Computed values

Mo3TaW2 (P4mm) by r2SCAN -> V/N 16 Å3/atom
CsPbSb (P3m1) by HSEsol -> V/N 41 Å3/atom
FeIr2Zr (P4/mmm) by HSE06 (remark: doubtful: the cell isn't fully relaxed) -> V/N 16 Å3/atom
LaMg4Ba (F-43m) by PBEsol -> V/N 30 Å3/atom
chalcopyrite TlCuTe2 by LDA -> V/N 30 Å3/atom
BaZnOS (P3m1) by LC-ωPBE -> V/N 21 Å3/atom [experimental value: BaZnOS (Cmcm): volume = 19.47 Å³/atom (240 K, diffraction)]
Sc6SnSiO2 (Fm-3m) by rMS-RPBEl -> V/N 17 Å3/atom
Sn2ZrS4Se2 (P3m1), [11-20] axis strained uniaxially by -3% by MACE-MPA-0+D3(BJ) (machine-learned potential) -> V/N 22 Å3/atom
MgGeSb2O8 (C2/m) by PBEsol -> V/N 12 Å3/atom
4H-SiC (P63mc), ε_biax = +0.5% in the (10-10) plane by GFN1-xTB (tight binding) -> V/N 11 Å3/atom [experimental value: unstrained SiC (R3m): volume = 10.36 Å³/atom (diffraction)]
Ga8NP7 (P-4m2) by r2SCAN+D4 -> V/N 19 Å3/atom
AuPt (R-3m) by LDA -> V/N 16 Å3/atom
SnTiS4 (P-3m1) by MACE-MPA-0+D3(BJ) (machine-learned potential) -> V/N 20 Å3/atom
Al4GaInN4P2 (Cm) by PBEsol -> V/N 14 Å3/atom
NbO2 (C2/m) by LDA -> V/N 13 Å3/atom [experimental value: NbO2 (I41/a): volume = 11.71 Å³/atom (diffraction)]
Zn4LaBa (P6/mmm) by AM05 -> V/N 24 Å3/atom
Sb2ScAlO6 (R3m) by MACE-MPA-0 (machine-learned potential) -> V/N 14 Å3/atom
AuAlBa2 (P3m1) by PBEsol -> V/N 39 Å3/atom
ordered Ge0.75Si0.25 (P-4m2), under 4 GPa pressure by Tersoff (force field) -> V/N 21 Å3/atom
AlB2As2Sb (Imm2) by PET-OMAD-S (machine-learned potential) -> V/N 18 Å3/atom
CdMg2O3 (P-3m1) by PBEsol -> V/N 11 Å3/atom
In5ZnCa (P4/mmm) by r2SCAN -> V/N 25 Å3/atom
TlAlK2Te4 (I-42m) by PET-OMAD-S+D3(BJ) (machine-learned potential) -> V/N 30 Å3/atom
Pb2Cd3STe4 (R3m) by PBEsol -> V/N 36 Å3/atom